Simulation summary

- ordered In0.5Al0.5HfO3 [#123]: PBEsol V/N 13.1 Å³ per atom
- ordered Mg0.6Zn0.4O [#166], -1% uniaxial strain along [1-100]: SevenNet-l3i5 (machine-learned potential) V/N 9.8 Å³ per atom
- ordered Sn0.25Ge0.75 [#115], -1% biaxial strain in the (110) plane: PBEsol V/N 25.4 Å³ per atom
- ordered Sc0.8In0.2N [#71], +1.5% biaxial strain in the (001) plane: r2SCAN V/N 12.0 Å³ per atom
- Sn2SbVO6 [#25]: PET-OMat-S (machine-learned potential) V/N 15.3 Å³ per atom
- TaWMoN3 [#156], +1% biaxial strain in the (0001) plane: PET-MAD-S 1.6 (machine-learned potential) V/N 10.5 Å³ per atom
- C [Fd-3m], -2% biaxial strain in the (001) plane: GFN1-xTB (tight binding) V/N 5.4 Å³ per atom [measured: unstrained C (Fd-3m): volume = 5.67 Å³/atom (293 K, diffraction)]
- ordered Cd0.5Zn0.5S [#115], -1% biaxial strain in the (110) plane: RPBE V/N 24.0 Å³ per atom